Calculated properties

TaWN2 [P3m1, trigonal] by AM05 → D(E) averaged from about 0.4 eV below to about 0.4 eV above E_F 0.601 states/eV per atom
La3GaO [R-3m, rhombohedral] by MS0 → D(E) averaged from about 0.4 eV below to about 0.4 eV above E_F 0.653 states/eV per atom
Ni3Cu7 [C2/m] by DFT-LDA → D(E) averaged from about 0.2 eV below to about 0.2 eV above E_F 0.604 states/eV per atom
LaRhAsF [P4/nmm, tetragonal] by AM05 (remark: doubtful: it includes the strain energy of another functional's geometry) → ΔH_f -2.03 eV/atom
Ni6CuIn5 [P-6m2, hexagonal], Ga_{In} (site 2 of 4), 1 out of 15 by BEEF-vdW → D(E) averaged from about 0.4 eV below to about 0.4 eV above E_F 0.576 states/eV per atom
In2Ga2BAs5 [R3m, rhombohedral] by r²SCAN → average volume per atom 23.2 Å³/atom
Tl2ReCl2Br4 [C2/m, monoclinic] by HLE16 (remark: not the ground state) → average electron effective mass 2.38 m₀
chalcopyrite silver aluminum selenide by r2SCANh → computed max. energy gap near E_F 2.417 eV, computed occupied-unoccupied gap 2.417 eV [measured: band gap 2.55 eV]
SrMnNiAs2 (100) surface [I-4m2, tetragonal], 4.0 Å thin film by r²SCAN → electron affinity (EA) 4.44 eV
Mn2Rh9Cu [P4/mmm, tetragonal], V_{Rh}^{×} (site 3 of 4), supercell of 48 atoms by r²SCAN → mean radial shift ⟨Δr⟩ of the defect's first neighbours (negative if inward) -0.041 angstrom, maximum atomic displacement in the host lattice 0.065 angstrom
TiPdNiSn [F-43m, cubic] by r²SCAN → D(E) averaged from about 0.4 eV below to about 0.4 eV above E_F 0.603 states/eV per atom
ZrTi2Ni9 (0001) surface [R-3m, rhombohedral], 18.7 Å thin film by HSE12s → vacuum work function 4.74 eV
Fr4AuCl3 [Cmmm], neutral Cl vacancy (site 2 of 2), 32-atom cell, from the pure elements by GGA-PBEsol → energy of formation 4.10 eV
Al6P5As [C222, orthorhombic], Ge_{Al} (next to 4 P), 4.17% Ge doping by rVV10 → computed max. energy gap near E_F 1.521 eV, computed occupied-unoccupied gap 0.000 eV
Tl2SnTe5 [Fmmm], Bi substituting for Te (4-fold site), 1 in 20 by r²SCAN (remark: doubtful) → substitution energy E_sub 0.07 eV
HfTi2N [Cmmm], Si substituting for Ti, 1 in 18 by r²SCAN → unit-cell parameter a 4.584 angstrom, cell length b 8.418 angstrom, unit-cell parameter c 3.038 angstrom, average distance from the dopant site to its 2 nearest neighbors 1.969 angstrom, relative variation of the volume per atom -1.087 %
FeMnNi3 [Imm2] by PBEsol+DMFT → largest persistent d-electron local moment in the paramagnet 3.063 μB, maximum short-time (τ = 0) d-shell moment 3.344 μB
SrCuGaSi2 [I-4m2, tetragonal], V_{Ga}^{×}, 25-atom simulation cell, with respect to the elemental phases by r2SCAN+D4 → energy of formation 0.65 eV
Ti2SiAsTe2 [P-4m2, tetragonal], 2D form, 2-layer by rVV10 (remark: doubtful) → vacuum work function 4.84 eV
Ru2OsP12 [P1, triclinic] by r²SCAN (remark: doubtful) → hole eff. mass (directional harmonic avg.) 0.585 m₀
V2NbTa2C5 (110) surface [I4/mmm, tetragonal], 6.5 Å thin film by optB88-vdW (remark: doubtful: it includes the strain energy of another functional's geometry) → surface energy σ 1.64 J/m^2
Li2CuPS4 [Aem2] by r²SCAN (remark: doubtful) → hole eff. mass (directional harmonic avg.) 1.142 m₀
PtGaSi [F-43m, cubic], Cu_{Si}, 1 out of 8 by HSE → substitution energy E_sub 0.60 eV
Hf4GePN2 [P-6m2, hexagonal], He_{i}^{×}, supercell of 32 atoms by r²SCAN → D(E) averaged from about 0.4 eV below to about 0.4 eV above E_F 0.297 states/eV per atom
Sr2AuIn6 [P-3m1], Ag substituting for In, 1 in 36 by r2SCAN+rVV10 (remark: doubtful: the k-mesh, or the interpolation on it, may be too coarse) → substitution energy E_sub 0.43 eV
L10 PtMn, Sn_{Pt}, 1 out of 16 by r²SCAN → net μ_spin per cell 0.000 μB
Fe5Pt2Ni [Pbam, orthorhombic], V_{Ni}^{×}, 32-atom simulation cell, with respect to the elemental phases by HSE (remark: doubtful: it includes the strain energy of another functional's geometry) → energy of formation 1.81 eV
HfRh6Sb [P4/mmm], Ag substituting for Rh (site 2 of 2), 1 in 24 by r²SCAN → D(E) averaged from about 0.4 eV below to about 0.4 eV above E_F 0.698 states/eV per atom
Ba2ThCu2Se5 [C2/m, monoclinic], V_{Cu}^{×}, supercell of 30 atoms by HSE → computed max. energy gap near E_F 1.458 eV, computed occupied-unoccupied gap 0.000 eV
IrPtGe [F-43m], Ni substituting for Pt, 1 in 8 by GGA-PBEsol → D(E) averaged from about 0.4 eV below to about 0.4 eV above E_F 0.357 states/eV per atom
CaPS3 [C2/m, monoclinic], 2D form, 2-layer by MS-B86bl → ionization potential (IP) 6.93 eV
Ca2Nb3O8 [C2/m, monoclinic] by HSE → D(E) averaged from about 0.4 eV below to about 0.4 eV above E_F 0.170 states/eV per atom